Computed values

With LDA, we obtain for SrScCu10 (space group P6/mmm) a density of states within about 0.4 eV of the Fermi energy of 0.508 states/eV per atom.
With PBE+D3(BJ), we obtain for monoclinic VAlAs2I2 (space group Cm) (-4.5% uniaxial strain along [010], other dimensions held) a density of states within about 0.2 eV of the Fermi energy of 0.435 states/eV per atom, a spin polarization near the Fermi level of 7.89 %, a highest spin moment of any atom of 0.723 μ_B, an E_strained − E_unstrained of 14.54 meV atom⁻¹ and a uniaxial stress (+ tensile, − compressive) of -3.700 GPa.
Calculations on cubic Laves phase Al2Sc with PBE yield a lattice parameter a of 7.587 Å, a ρ_calc of 3.009 g/cm³ and a mean distance to the closest neighbouring atom of 2.837 Å. As measured, it has a = 7.58 Å (powder XRD) and a density of 3.017 g/cm³ (X-ray density).
With PBE, we obtain for monoclinic SnSi2CGe2 (space group Cm) a density of states within about 0.2 eV of the Fermi energy of 0.172 states/eV per atom.
With PBE, we obtain for trigonal Zn3S2Se (space group P3m1) (+3% biaxial strain in the (0001) plane) an atomic volume of 22.2 Å^3/atom.
With HSE06@PBE, we obtain for monoclinic GaAsP2S6 (space group P21) (on the lattice of GaAsP2Se6) a computed bandgap of 1.68 eV.
With SevenNet-l3i5 (machine-learned potential), we obtain for rhombohedral BiRbO2 (space group R-3m) an atomic volume of 19.3 Å^3/atom.
Calculations on rocksalt PbSe (space group Fm-3m) with r2SCAN+rVV10 yield an atomic volume of 28.8 Å^3/atom. As measured, it has a volume of 28.45 Å³/atom (120 K, diffraction).